crystal & symmetry & experiment & theory & volume [Å^3/atom] \\
\hline
Eu(OH)Cl & R3m, no. 160 & - & r2SCAN+rVV10 & 17.7 \\
EuHg2 & P6/mmm & volume 26.42 Å³/atom (diffraction) & r²SCAN & 26.6 \\
LuNi3Ga2 & P6/mmm & - & r²SCAN & 14.2 \\
CuHg₂Br₅ & Cm, no. 8 & - & r2SCAN+rVV10 & 28.6 \\
KVO₂ & I-42d, no. 122 & - & r2SCAN+U & 15.7 \\
V₂MoO₈ & C2, no. 5 & V2MoO8 (Cmm2): volume 13.18 Å³/atom (diffraction) & r²SCAN & 15.8 \\
MnFe₂Cl₇ & P-1, no. 2 & - & r2SCAN+rVV10 & 21.0 \\
Ba₂FeWO₆ & P-6m2, no. 187 & Ba2FeWO6 (I4/mmm): volume 13.38 Å³/atom (diffraction) & r2SCAN+U & 13.9 \\